Crystal, Space group, System, Functional, Remark, Result, experiment
HfZrO4 (hafnium zirconium oxide), P-4m2, biaxially strained by +2.4% in the (001) plane, GGA-PBEsol, doubtful, directional harmonic mean hole mass ⟨1/mh*⟩⁻¹ 1.347 mₑ, -
LaNiGaSi (lanthanum nickel gallium silicide), Cmcm, -, MACE-MPA-0 (machine-learned potential), -, "polycrystalline shear modulus in the Voigt-Reuss-Hill approximation 36.64 GPa; Hill-averaged Young's modulus 95.07 GPa; Poisson's ratio (Hill) 0.297; speed of sound (longitudinal, polycrystalline) 4.452 km/s; polycrystalline shear wave velocity 2.391 km/s; Debye temperature from elastic constants 297.2 K", -
BeHgZn3Se5, C222, C2 order with 40% unlike pairs, r²SCAN, -, me* 0.13 mₑ, -
B20 MnSi, -, -, v2-sregTM, -, magnetization M 0.50 μ_B/atom, "saturation moment per atom = 0.2 μB (cubic B20, single crystal, SQUID magnetometry)"
CoBi2O6 (cobalt bismuth oxide), P-31m, -, r2SCAN+SOC, -, D(E) averaged from about 0.2 eV below to about 0.2 eV above EF 0.263 states/eV per atom; largest on-site spin moment 2.725 μB; magnitude of the largest atomic orbital magnetic moment 0.094 μB, -
C20H46N2O2Zn2, P-1, -, rVV10, doubtful: the cell isn't fully relaxed, volume 8.1 Å3/atom, "volume = 8.55 Å³/atom (100 K, diffraction)"
Co4NiVS8 (cobalt nickel vanadium sulfide), R3m, biaxially strained by +1% in the (0001) plane, r²SCAN, -, perpendicular strain ε⊥ along the (0001) normal -0.757 %, -
intermetallic Cr2Co3, I4/mmm, at a pressure of 10 GPa, r²SCAN, doubtful, spin polarisation in the vicinity of the Fermi level -14.12 %; largest on-site spin moment 1.442 μB, -
MgHgTe2 (magnesium mercury telluride), Pmn2_1, +1.5% [010] uniaxial strain, vdW-DF2, -, directional harmonic mean hole mass ⟨1/mh*⟩⁻¹ 0.143 mₑ, -
intermetallic Ti6NbAl5, P2/m, -, WC, -, D(E) averaged from about 0.4 eV below to about 0.4 eV above EF 0.844 states/eV per atom, -
BaAuAlH6 (barium gold aluminum hydride), F-43m, -, r2SCAN+D4, -, D(E) averaged from about 0.2 eV below to about 0.2 eV above EF 0.120 states/eV per atom, -
Sc8SnSi3N2, Amm2, -, HISS, -, computed band gap Eg 0.00 eV, -
intermetallic Ti2Pt3Rh3, R-3m, -, r²SCAN, -, volumetric mass density 14.18 g/cm3; mean nearest-neighbour (NN) spacing 2.736 Å; cell length a 5.474 Å; c-axis lattice parameter 13.40 Å; Pt-site bond length averaged over the 12 nearest neighbours 2.737 Å, -
Ca7Bi3O2, I4/mmm, -, TM, -, D(E) averaged from about 0.4 eV below to about 0.4 eV above EF 0.400 states/eV per atom, -
CuAgAl2Te4, P1, "+3% biaxial strain in the (001) plane, other dimensions held", SevenNet-0 (machine-learned potential), -, strain energy 15.07 meV/atom; average in-plane stress (tensile positive) 2.512 GPa, -
FrAg2CuTe2 (francium silver copper telluride), C2/m, constrained to the FrAg2CuSe2 lattice, GAM, -, computed direct band gap 1.981 eV, -